Computed values

According to r²SCAN+rVV10, ScBe2CN in P3m1 has an energy of formation of -0.99 eV per atom.
According to r²SCAN, GeP2H2 in No. 43 has a net moment of 0.00 μB per atom.
At the HSE level, YSeS in P21/c shows a calculated least direct gap of 1.75 eV.
According to r²SCAN, double perovskite Ca2CrSbO6 has a density of 5.07 g/cm³ and a cohesive energy of 5.31 eV/atom.
According to r²SCAN, CaMnCoSi2 in No. 129 has a density of 4.38 g/cm³, an energy above competing phases of 22 meV/atom, a cohesive energy of 4.37 eV/atom and a states at Fermi level of 0.37 per eV per atom.
At the r²SCAN+U level, NiO(OH) in No. 15 shows a largest atomic moment of 1.68 μB, a magnetisation of 0.00 T and a lead of parallel spins over the best other order of -3 meV per magnetic atom.
At the HSE level, BaCaSn in No. 62 shows a calculated band gap of 0.63 eV.
According to HSEsol, RbLiAl2Se4 in No. 9 has a calculated band gap of 3.83 eV.
At the r²SCAN0 level, BOF in No. 82 shows a volume of 14.7 Å³ per atom.
At the r²SCAN+U fit to orders, Monte Carlo level, Fe2VO5 in No. 15 (transition: Néel) shows a Néel temperature by the fit to orders of 263 K.
At the GGA-PBE level, UNi2P2 in No. 139 shows a density of 9.76 g/cm³, an energy above competing phases of 34 meV/atom, a cohesive energy of 5.35 eV/atom and a states at Fermi level of 1.26 per eV per atom.
At the r²SCAN level, BaSbCl in No. 129 shows a volume of 31.9 Å³ per atom.
At the GGA-PBE level, InGaS3 in No. 36 shows a density of 3.67 g/cm³, an energy above competing phases of 9 meV/atom and a cohesive energy of 3.45 eV/atom.
At the r²SCAN+rVV10 level, As4Se2S3 in No. 11 shows a net moment of 0.00 μB per atom.
At the GGA-PBE level, MoAlB MAB phase shows a density of 6.32 g/cm³, an energy above competing phases of -49 meV/atom, a cohesive energy of 5.78 eV/atom and a states at Fermi level of 0.23 per eV per atom. In the lab, it shows a density of 6.373 g/cm³.
At the r²SCAN level, Li2CdGe in No. 129 shows a volume of 16.6 Å³ per atom.
At the r²SCAN+rVV10 level, CsCu2As in No. 227 shows a net moment of 0.00 μB per atom.
According to RPBE against the same mixture, ThRu3Si2 in No. 191 (compare: mixture) has an energy in RPBE above the mixture of its competing phases of 44 meV per atom.
At the r²SCAN level, MgMn2(BO3)2 in No. 18 shows a density of 3.81 g/cm³, an energy above competing phases of 9 meV/atom and a cohesive energy of 5.87 eV/atom.
At the r²SCAN+rVV10 level, Zn2AlAsTe2 in P3m1 shows a net moment of 0.00 μB per atom.
At the HSE level, CsHgCl3 in P4/mbm shows a net moment of 0.00 μB per atom.
At the r²SCAN level, Eu2IrGa in Amm2 shows a volume of 25.4 Å³ per atom.
At the HSE level, Ba2SbAs in No. 157 shows a calculated least direct gap of 1.07 eV.
According to r²SCAN+U, double perovskite Ca2FeWO6 has a density of 5.94 g/cm³.
According to r²SCAN+rVV10, Rb2CuVS4 in No. 70 has a density of 3.32 g/cm³, an energy above competing phases of 12 meV/atom and a cohesive energy of 4.08 eV/atom.
At the r²SCAN+rVV10 level, BaAuTeF in P21/m shows a volume of 24.0 Å³ per atom.
At the optB86b-vdW level, Bi4CdSe7 in No. 164 shows a density of 7.45 g/cm³ and an energy above competing phases of 4 meV/atom.
At the r²SCAN+rVV10 level, HgSnPo in No. 129 shows a bulk modulus of 27 GPa.
According to r²SCAN, AgScSe2 in No. 166 has a volume of 22.0 Å³ per atom.
At the r²SCAN level, RbSnI3 in No. 62 shows a volume of 44.9 Å³ per atom. Experimentally, it has a volume of 41.84 Å³/atom (diffraction).
At the HSE level, CuNi2(HPO4)2(OH)2 in P21/c shows a calculated band gap of 4.23 eV.
At the r²SCAN+U level, Mn3(AsO4)(OH)4 in Pnma shows an energy of formation of -1.62 eV per atom.